DFT results

orthorhombic LaCu2BS4 in Ama2
functional: DFT-r2SCAN
theoretical bandgap energy: 1.5 eV

LuCu3Mn4O12 in Im-3
functional: DFT-r2SCAN
mean atomic volume: 9 Å^3/atom

1T-NiTe2 in P-3m1
functional: r²SCAN+rVV10
mean atomic volume: 23 Å^3/atom
observed: volume = 22.94 Å³/atom (diffraction)

orthorhombic aluminum oxyhydroxide in Pmn21
functional: DFT-HSE06
theoretical bandgap energy: 7.9 eV

tetragonal Tl3PbCl5 in P41
functional: r²SCAN+rVV10
magnetic moment: 0.0 Bohr magnetons per atom

hexagonal Mn3Ni3Ga2 in P-6m2
functional: DFT-r2SCAN
magnetic moment: 0.0 Bohr magnetons per atom

tetragonal Be4BN in P4/mmm
functional: DFT-r2SCAN
bulk modulus B_0: 172 GPa

monoclinic CsVN2 in C2/c
functional: r²SCAN+rVV10
mean atomic volume: 22 Å^3/atom

cubic cerium sesquicarbide in I-43d
functional: DFT-r2SCAN
mean atomic volume: 15 Å^3/atom

rhombohedral strontium orthovanadate in R-3m
functional: r²SCANh
theoretical bandgap energy: 5.1 eV
observed: optical gap = 3.85 eV (rhombohedral, fundamental absorption boundary, optical absorption)

tetragonal Eu3S2F4 in I4/mmm
functional: DFT-PBE
bulk modulus B_0: 78 GPa

I-type YbIr2Si2
functional: DFT-r2SCAN
heat of formation: -1.1 eV atom⁻¹

hexagonal WReB4 in P-6m2
functional: DFT-PBE
heat of formation: -0.4 eV atom⁻¹

trigonal ordered La2SnI0.5Cl1.5 in P3m1
functional: DFT-HSE06
theoretical bandgap energy: 0.3 eV

tetragonal CdPtF4 in I4/mcm
functional: DFT-HSE06
theoretical E_g (direct): 2.98 eV

Ti2Nb in I4/mmm
functional: DFT-PBE
magnetic moment: 0.0 Bohr magnetons per atom

BeB2N2 in R-3m
functional: DFT-r2SCAN
mean atomic volume: 6 Å^3/atom

orthorhombic scandium oxyiodide in Pmmn
functional: HSE06+D3
theoretical E_g (direct): 3.39 eV
theoretical density: 4.72 g/cc
decomposition energy ΔE_d (compound minus competing phases): 28 meV atom⁻¹

orthorhombic Ni(CN)2 in Fmm2
functional: DFT-HSE06
theoretical E_g (direct): 4.46 eV
observed: Ni(CN)2 (I41/amd): band gap = 2.0 eV (powder, diffuse reflectance edge)

monoclinic lutetium oxyhydroxide in P21/m
functional: r²SCAN+D4
heat of formation: -2.9 eV atom⁻¹

tetragonal KCrTe in P4/nmm
functional: r²SCAN+rVV10
mean atomic volume: 29 Å^3/atom

CsNaO in P63mc
functional: DFT-PBE
heat of formation: -1.0 eV atom⁻¹

hexagonal Cs3SnCl in P63/mmc
functional: DFT-PBE
mean atomic volume: 54 Å^3/atom

tetragonal calcium fluoroberyllate in I41/amd
functional: DFT-r2SCAN
theoretical density: 2.89 g/cc
decomposition energy ΔE_d (compound minus competing phases): -32 meV atom⁻¹
cohesive energy E_c: 5.47 eV atom⁻¹

WMoNi2P4 in P-6m2
functional: DFT-r2SCAN
mean atomic volume: 13 Å^3/atom

CaNbSe2 in P-1
functional: r²SCAN+rVV10
heat of formation: -1.4 eV atom⁻¹

hexagonal pentatitanium trisilicide
functional: DFT-PBE
heat of formation: -0.8 eV atom⁻¹
observed: formation enthalpy = -579 kJ/mol, or -0.75 eV/atom (hexagonal)

trigonal Tl2HfF6 in P-3m1
functional: DFT-HSE06
theoretical E_g (direct): 6.25 eV

hexagonal LaNiZn in P-62m
functional: DFT-PBE
bulk modulus B_0: 70 GPa

orthorhombic CsAg2F6 in Aea2
functional: DFT-r2SCAN
mean atomic volume: 17 Å^3/atom

CsVBr3 in P63/mmc
functional: r²SCAN+rVV10
theoretical density: 4.59 g/cc
decomposition energy ΔE_d (compound minus competing phases): -72 meV atom⁻¹
cohesive energy E_c: 3.70 eV atom⁻¹

Cs3Zn4Sb5O18 in P-62c
functional: DFT-HSE06
theoretical bandgap energy: 3.8 eV